Simulation summary

CNbSiTa (space group R3m, #160) was studied in DFT (PBEsol) (remark: doubtful: it includes the strain energy of another functional's geometry), where its ΔH_f equals -0.5 eV atom⁻¹.
CdMg3 (space group Pm-3m, #221) was studied in DFT (PBEsol), where its ρ equals 3.611 g/cc, its average nearest-neighbor distance equals 3.112 Å, its lattice parameter along the a axis equals 4.401 Å and its average distance from the Cd site to its 12 nearest neighbors equals 3.112 Å.
Within DFT (PBEsol), zinc-blende GaN (space group F-43m) is found to have a ρ of 6.104 g/cc, an average nearest-neighbor distance of 1.948 Å, a lattice parameter along the a axis of 4.500 Å and an average distance from the N site to its 4 nearest neighbors of 1.948 Å. Experiment gives GaN (F-43m) a density of 6.095 g/cm³ (zincblende) and a = 4.52 Å (cubic, 300 K).
PbTi2HfO6 (space group P4/mmm) was studied in PBE+rVV10L, where its density of states within about 0.2 eV of the Fermi energy equals 0.662 states/eV per atom, its spin polarisation in the vicinity of the Fermi level equals 19.29 % and its largest on-site spin moment equals 0.222 Bohr magnetons.
Within DFT (PBEsol), Al3BN6Sc2 (space group Cm, #8) is found to have an average distance from the Sc site to its 4 nearest neighbors of 2.068 Å.
InGaO3 (space group R3c) was studied in MACE-MPA-0+D3(BJ) (machine-learned potential), where its ΔH_f equals -1.9 eV atom⁻¹.
CdI2-type MgI2 (space group P-3m1) (+1.2% biaxial strain in the (0001) plane) was studied in PBE+D3(BJ), where its average electron effective mass equals 0.48 m0.
Within DFT (PBEsol), lithium thiogallate (space group P-3m1, #164) ((0001) in-plane biaxial strain of -3%) is found to have an E_strain of 18.63 meV per atom and an avg. in-plane stress (+ = tension) of -6.390 GPa.
As2CdSn2 (space group R-3m, #166) was studied in PET-MAD-S 1.6 (machine-learned potential), where its isotropic shear modulus μ (Hill approximation) equals 15.27 GPa, its isotropic Young's modulus in the Voigt–Reuss–Hill (VRH) scheme equals 41.53 GPa, its elastic modulus C11 equals 88.56 GPa, its elastic modulus C12 equals 35.11 GPa, its elastic modulus C13 equals 33.58 GPa and its elastic modulus C33 equals 67.24 GPa.
Within DFT (r2SCAN), CNNb2 (space group C2/m, #12) is found to have a ΔH_f of -1.0 eV atom⁻¹.
YScGaN3 (space group Pmmm) was studied in DFT (PBE), where its directionally averaged hole effective mass (harmonic mean) equals 0.418 m0.
SnSi7 (space group P-43m) (+1% biaxial strain in the (001) plane) was studied in DFT (LDA), where its E_strain equals 1.990 meV per atom and its avg. in-plane stress (+ = tension) equals 1.460 GPa.
Within DFT (LDA), TaTe4W (space group P-6m2, #187) ((0001) in-plane biaxial strain of -2%) is found to have a density of states within about 0.2 eV of the Fermi energy of 0.640 states/eV per atom, an E_strain of 11.56 meV per atom and an avg. in-plane stress (+ = tension) of -3.635 GPa.
Within RPBE, Al2As4InY (space group P4/mmm, #123) is found to have a density of states within about 0.2 eV of the Fermi energy of 0.336 states/eV per atom.
Within DFT (PBEsol), a 2D sheet of molybdenum disulfide (at the lattice parameters of MoSe2) is found to have a VBM depth below vacuum of 5.8 eV.
zinc-blende AlP (space group F-43m) (+1% biaxial strain in the (001) plane) was studied in DFT (PBEsol), where its static dielectric constant κ equals 11. Measurements on unstrained AlP (F-43m) find a static permittivity of 9.8 (300 K).
manganese(II) bromide (space group P-3m1, #164) was studied in DFT (PBE) (remark: not the ground state), where its largest on-site spin moment equals 4.471 Bohr magnetons. Experiment gives it an ordered moment of 5 μB (CdI2 type, for Mn).
Within r2SCAN+SOC, SiSn (space group P63mc, #186) is found to have an average volume per atom of 27 Å^3/atom.
GeO4Sn (space group P21/c, #14) ((100) in-plane biaxial strain of +1.5%, no out-of-plane cell relaxation) was studied in DFT (PBE), where its average nearest-neighbor distance equals 1.948 Å, its minimum distance from Ge to its nearest neighbors equals 1.893 Å and its distance from Ge to its farthest first-shell neighbor equals 2.023 Å.
As2GaIn (space group Cm, #8) ((001) in-plane biaxial strain of -2%) was studied in DFT (PBEsol), where its E_strain equals 8.280 meV per atom and its avg. in-plane stress (+ = tension) equals -2.599 GPa.
Within DFT (PBEsol), InN4Sc2Y (space group P2/m, #10) (under uniaxial strain of -1% in the [001] direction) is found to have a directionally averaged hole effective mass (harmonic mean) of 0.400 m0, an E_strain of 1.299 meV per atom and a uniaxial tensile stress (negative in compression) of -3.367 GPa.
Within DFT (PBE), hexagonal manganese telluride is found to have a largest on-site spin moment of 3.988 Bohr magnetons and a mean Fermi velocity ⟨v_F⟩ of 2.884 10⁵ m/s. In experiments on it, the ordered moment is 4.8 μB (hexagonal NiAs type, for Mn, neutron diffraction).
Within DFT (PBE), a 2D sheet of Ga4In2S3Se3 (+3% uniaxial strain along the shortest lattice vector) (remark: doubtful) is found to have a conduction band minimum below the vacuum level of 4.2 eV.
InO3Ti (space group Pm-3m, #221) was studied in revPBE, where its computed VBM–CBM gap equals 0.0 eV.